{"compound": "SrSnO3", "space_group": "Cmcm", "method": "GGA-PBEsol", "remark": "without LO-TO splitting", "highest-frequency Γ mode without LO–TO splitting [cm⁻¹]": 654}
{"compound": "ordered W0.75Mo0.25S0.75Se1.25", "space_group": "P3m1", "system": "at a pressure of 4.5 GPa", "method": "rVV10", "remark": "without LO-TO splitting", "highest-frequency Γ mode without LO–TO splitting [cm⁻¹]": 408}
{"compound": "ScZrCoZn", "space_group": "P4mm", "system": "applied [001]–[100] shear of +4.5%", "method": "GGA-PBEsol", "remark": "without LO-TO splitting", "highest-frequency Γ mode without LO–TO splitting [cm⁻¹]": 237}
{"compound": "FrKBr2", "space_group": "R-3m", "method": "GGA-PBEsol", "remark": "without LO-TO splitting", "highest-frequency Γ mode without LO–TO splitting [cm⁻¹]": 112}
{"compound": "BiSF", "space_group": "P63mc", "method": "GGA-PBEsol", "remark": "without LO-TO splitting", "highest-frequency Γ mode without LO–TO splitting [cm⁻¹]": 275}
{"compound": "In4Al3P6Sb", "space_group": "Cm", "system": "+3% shear strain between [001] and [010]", "method": "PET-OMAD-S (machine-learned potential)", "remark": "without LO-TO splitting", "highest-frequency Γ mode without LO–TO splitting [cm⁻¹]": 422}
{"compound": "InGa5BSb7", "space_group": "R3m", "method": "GGA-PBEsol", "remark": "without LO-TO splitting", "highest-frequency Γ mode without LO–TO splitting [cm⁻¹]": 537}
{"compound": "GaAsS4", "space_group": "I-4", "system": "using the InAsS4 cell parameters", "method": "GGA-PBEsol", "remark": "without LO-TO splitting", "highest-frequency Γ mode without LO–TO splitting [cm⁻¹]": 389}
{"compound": "Sc2PbTiO6", "space_group": "R3", "method": "r²SCAN", "remark": "without LO-TO splitting", "highest-frequency Γ mode without LO–TO splitting [cm⁻¹]": 685}
{"compound": "Al5P4Sb", "space_group": "Imm2", "system": "on the lattice of Ga5P4Sb", "method": "GGA-PBEsol", "remark": "without LO-TO splitting", "highest-frequency Γ mode without LO–TO splitting [cm⁻¹]": 446}
{"compound": "Sr2AlAsO6", "space_group": "Fm-3m", "system": "+1% uniaxial strain along [111]", "method": "r²SCAN", "remark": "without LO-TO splitting", "highest-frequency Γ mode without LO–TO splitting [cm⁻¹]": 791}
{"compound": "Re5Ga", "space_group": "Cmmm", "system": "+3% biaxial strain in the (100) plane", "method": "r²SCAN", "remark": "without LO-TO splitting", "highest-frequency Γ mode without LO–TO splitting [cm⁻¹]": 200}
{"compound": "HfTiCoNi", "space_group": "Amm2", "system": "using the HfZrCoNi cell parameters", "method": "GGA-PBEsol", "remark": "without LO-TO splitting", "highest-frequency Γ mode without LO–TO splitting [cm⁻¹]": 214}
{"compound": "LaSc2Br3At6", "space_group": "Cm", "method": "rVV10", "remark": "without LO-TO splitting", "highest-frequency Γ mode without LO–TO splitting [cm⁻¹]": 224}
{"compound": "RuAl2", "space_group": "I4/mmm", "system": "+2.25% uniaxial strain along [001]", "method": "N12", "remark": "without LO-TO splitting", "highest-frequency Γ mode without LO–TO splitting [cm⁻¹]": 434}
{"compound": "Rh3Ir", "space_group": "Pm-3m", "system": "uniaxially strained by +3% along [001], zero transverse strain", "method": "HSE", "remark": "without LO-TO splitting", "highest-frequency Γ mode without LO–TO splitting [cm⁻¹]": 224}
{"compound": "1T-PdSe2", "space_group": "P-3m1", "system": "applied [0001]–[1-100] shear of +1.5%", "method": "GGA-PBEsol", "remark": "without LO-TO splitting", "highest-frequency Γ mode without LO–TO splitting [cm⁻¹]": 226, "expt.": "unstrained PdSe2 (orthorhombic puckered pentagonal layered, Pbca): highest zone-centre phonon 271.5 cm⁻¹ (300 K, Raman)"}
{"compound": "CV2", "space_group": "P-3m1", "method": "GGA-PBEsol", "remark": "without LO-TO splitting", "highest-frequency Γ mode without LO–TO splitting [cm⁻¹]": 703}
{"compound": "NaAg2AlCl6", "space_group": "R3", "method": "PET-OMat-S (machine-learned potential)", "remark": "without LO-TO splitting", "highest-frequency Γ mode without LO–TO splitting [cm⁻¹]": 316}
{"compound": "In2S", "space_group": "Cmcm", "method": "r²SCAN", "remark": "without LO-TO splitting", "highest-frequency Γ mode without LO–TO splitting [cm⁻¹]": 163}
{"compound": "Ca4As2HBr", "space_group": "R-3m", "method": "r²SCAN", "remark": "without LO-TO splitting", "highest-frequency Γ mode without LO–TO splitting [cm⁻¹]": 693}
{"compound": "γ-Ge3N4", "system": "-2% axial strain in the [001] direction", "method": "Hartree-Fock", "remark": "without LO-TO splitting", "highest-frequency Γ mode without LO–TO splitting [cm⁻¹]": 991, "expt.": "unstrained Ge3N4 (Fd-3m): highest zone-centre phonon 856 cm⁻¹ (powder, Raman spectroscopy)"}
{"compound": "LiGaTe2", "space_group": "P3m1", "method": "GGA-PBEsol", "remark": "without LO-TO splitting", "highest-frequency Γ mode without LO–TO splitting [cm⁻¹]": 339, "expt.": "LiGaTe2 (I-42d): highest zone-centre phonon 340 cm⁻¹ (Raman and infrared spectra)"}
{"compound": "Li4OBr2", "space_group": "I4/mmm", "system": "+0.75% axial strain in the [110] direction", "method": "PET-MAD-S 1.6 (machine-learned potential)", "remark": "without LO-TO splitting", "highest-frequency Γ mode without LO–TO splitting [cm⁻¹]": 535}
{"compound": "CsSbCl6", "space_group": "R-3", "method": "LDA", "remark": "without LO-TO splitting", "highest-frequency Γ mode without LO–TO splitting [cm⁻¹]": 317}
{"compound": "HgCd4STe4", "space_group": "R3m", "system": "+1.6% biaxial strain in the (0001) plane, other dimensions held", "method": "GGA-PBEsol", "remark": "without LO-TO splitting", "highest-frequency Γ mode without LO–TO splitting [cm⁻¹]": 256}
{"compound": "ordered MoSSe0.5Te0.5", "space_group": "Cm", "system": "(100) plane strained biaxially by -2%", "method": "r2SCAN+D3(BJ)", "remark": "without LO-TO splitting", "highest-frequency Γ mode without LO–TO splitting [cm⁻¹]": 440}
{"compound": "ordered Ba1.5Sr0.5Ag2Se3", "space_group": "Cm", "method": "GGA-PBEsol", "remark": "without LO-TO splitting", "highest-frequency Γ mode without LO–TO splitting [cm⁻¹]": 174}
{"compound": "H3F2", "space_group": "P1", "method": "rVV10", "remark": "without LO-TO splitting", "highest-frequency Γ mode without LO–TO splitting [cm⁻¹]": 4311}
{"compound": "SnGe5S2Te4", "space_group": "Cm", "system": "+2% axial strain in the [100] direction", "method": "r²SCAN", "remark": "without LO-TO splitting", "highest-frequency Γ mode without LO–TO splitting [cm⁻¹]": 231}
{"compound": "ordered RuGe0.2Si0.8", "space_group": "P4/mmm", "method": "PET-MAD-S 1.6 (machine-learned potential)", "remark": "without LO-TO splitting", "highest-frequency Γ mode without LO–TO splitting [cm⁻¹]": 440}
{"compound": "HfZrTiS6", "space_group": "Cm", "system": "+2.4% uniaxial strain along [010]", "method": "rVV10", "remark": "without LO-TO splitting", "highest-frequency Γ mode without LO–TO splitting [cm⁻¹]": 331}